First-principles data

Calculations on CuInSn2O6 (space group Pmm2) with PBEsol yield a mean density of states in a window of roughly ±0.2 eV centred on EF of 0.209 states/eV per atom, a spin polarisation of the electronic states near the Fermi level of -74.07 % and a largest on-site spin moment of 0.169 Bohr magnetons.
Calculations on RuIrO4 (space group Cmmm) with r2SCAN yield a lattice parameter a of 6.349 angstrom, a unit-cell parameter b of 6.360 angstrom, a unit-cell parameter c of 3.148 angstrom, a density ρ of 9.335 g cm⁻³, an average nearest-neighbor distance ⟨dNN⟩ of 1.953 angstrom and a d_min(Ru–first shell) of 1.939 angstrom.
With PBE, we obtain for Cs2ReCl6 (space group Fm-3m) a net magnetic moment μ of 0.33 μB per atom.
Calculations on Ba2NdPaO6 (space group Fm-3m) with PBEsol yield a cell volume per atom of 17.4 Å3/atom.
Calculations on HfZrGe2O8 (space group Pmm2) with PBEsol yield a density ρ of 7.546 g cm⁻³, an average nearest-neighbor distance ⟨dNN⟩ of 2.087 angstrom, a lattice parameter a of 3.460 angstrom, a unit-cell parameter b of 4.925 angstrom, a unit-cell parameter c of 7.012 angstrom and a mean bond length between the Ge site and its 8 nearest neighbours of 2.097 angstrom.
With rigid-ion Morse (force field), we obtain for ZrTiO4 (space group P-4m2) (at 8 GPa) a cell volume per atom of 10.6 Å3/atom.
With RPBE, we obtain for MnPt6Si (space group P4/mmm) (remark: not the ground state) a mean density of states in a window of roughly ±0.4 eV centred on EF of 0.667 states/eV per atom.
In the lab, MoGe2 (Pnma) shows a = 6.343, b = 3.451, c = 8.582 Å (diffraction, on the paper's own axes). In the lab, unstrained MoGe2 (β, MoSi2 type, I4/mmm) shows a density of 8.91 g/cm³ (X-ray). With PBEsol, we obtain for orthorhombic MoGe2 (under uniaxial strain of +2.4% in the [100] direction) a lattice parameter a of 6.475 angstrom, a unit-cell parameter b of 3.409 angstrom, a unit-cell parameter c of 8.518 angstrom, a density ρ of 8.522 g cm⁻³, an average nearest-neighbor distance ⟨dNN⟩ of 2.588 angstrom and a d_min(Mo–first shell) of 2.560 angstrom.